AgSi₂P₃ in Cmc2₁ / HSE06+D3 / volume: 18.7 Å³ per atom
Na2AuAs in Cmcm / r2SCAN+rVV10 / volume: 22.0 Å³ per atom
Pb₆TeO₆F₆ in R-3 / r²SCAN / volume: 17.0 Å³ per atom
CaP in P-62m / r²SCAN / volume: 24.1 Å³ per atom
Cs₄MgCd₂BeAu₄Te₈ in C222 / r2SCANh / volume: 36.4 Å³ per atom
ZnAlSbTe in R3m / r2SCAN+rVV10 / volume: 28.7 Å³ per atom
Li₁₂Al₃Si₄ in I-43d / GGA-PBEsol / volume: 14.9 Å³ per atom; vs measured: volume = 15.76 Å³/atom (diffraction)
Zn₂AsI in I-42d / r²SCAN / volume: 27.3 Å³ per atom
Ta₈WRe₃Au₁₂ in Pm / r²SCAN / volume: 17.2 Å³ per atom
Ba3La2Ge2Te4 in R3m / r2SCAN+rVV10 / volume: 35.3 Å³ per atom
Heusler ScPt₂Al / r²SCAN / volume: 16.0 Å³ per atom
(NF₃)(CF₄) in R3m / HSE06+D3 / volume: 17.0 Å³ per atom
Ca3Mg6Si5 in P4mm / r²SCAN / volume: 22.2 Å³ per atom
PtGeTe in P213 / optB86b-vdW / volume: 20.9 Å³ per atom
InGaTeO₆ in P321 / HSE / volume: 11.3 Å³ per atom
LiSr2La3Al2Ta2O15 in R-3c / r²SCAN / volume: 11.9 Å³ per atom